Computed values

Task: estimate the RPBE result for Gd5 Si3 [#193].
Answer: net magnetization 4.71 μ_B/atom

Task: estimate the vdW-DF2 result for Au3 Hf1 [#59].
Answer: ΔH$_{f}$ -0.41 eV per atom

When Pd3Si (Pnma) is measured, a = 5.735, b = 7.555, c = 5.26 Å (diffraction, on the paper's own axes).
Task: estimate the revPBE+D3 result for Fe3C-type Pd$_{3}$Si.
Answer: a-axis lattice constant 5.675 angstrom, b-axis length 7.518 angstrom and lattice parameter c 5.234 angstrom

In experiments on Ru (P63/mmc), the volume is 13.55 Å³/atom (diffraction).
Task: estimate the rev-vdW-DF2 result for hexagonal close-packed elemental ruthenium.
Answer: atomic volume 13.6 Å³ per atom

Task: estimate the HSE06, corrected for spin-orbit coupling result for CsCdInTe3 [C2/c].
Answer: ΔH$_{f}$ -0.79 eV per atom

Q: What does SCAN give for In3 La1 [#221]?
A: The atomic volume is 26.8 Å³ per atom.

Task: estimate the vdW-DF3-opt2 result for Bi2 Cd1 S4 [#12].
Answer: ΔH$_{f}$ -0.49 eV per atom

In experiments on YAg2 (I4/mmm), the formation enthalpy is -79.8 kJ/mol (high-temperature direct synthesis calorimetry).
Task: estimate the vdW-DF3-opt2 result for YAg2 [I4/mmm].
Answer: ΔH$_{f}$ -0.37 eV per atom

Q: What does DFT-r2SCAN give for Al4 Ba1 Se7 [#7]?
A: The ΔH$_{f}$ is -1.29 eV per atom.

Task: estimate the BLYP result for thorium oxide telluride (ThOTe) [#129] (remark: it relaxed far from the starting structure).
Answer: ΔH$_{f}$ -2.74 eV per atom

Q: What does r²SCAN+rVV10 give for Bi2 O5 Sr2 [#62]?
A: The E$_{coh}$ is 4.76 eV per atom.

In the lab, Cs2AgSbCl6 (Fm-3m) shows a = 10.713 Å (powder X-ray diffraction).
Q: What does RPBE give for caesium silver antimony chloride double perovskite?
A: The a-axis lattice constant is 11.169 angstrom.

Experiment gives AlN (P63mc) a volume of 10.43 Å³/atom (diffraction).
Q: What does optB86b-vdW give for 2H-aluminium nitride?
A: The atomic volume is 10.6 Å³ per atom.

Measurements on Ge1 Li2 Zn1 (F-43m) find a volume of 14.28 Å³/atom (diffraction).
Task: estimate the HSEsol result for Ge1 Li2 Zn1 [#216].
Answer: atomic volume 13.9 Å³ per atom

Task: estimate the DFT-HSE06 result for Ag2 I4 Mo1 O14 [#15].
Answer: calculated band gap 3.62 eV

Experiment gives CaSi2B2O8 (Pnma) a refractive index of 1.633 (danburite, at 589 nm) and a size of the birefringence of 0.006 (danburite, single crystal, at 589 nm).
Q: What does revPBE+D3 give for CaSi2B2O8 [Pnma] (remark: of the electrons alone, at long wavelengths)?
A: The RI is 1.68 and the birefringence is 0.00719.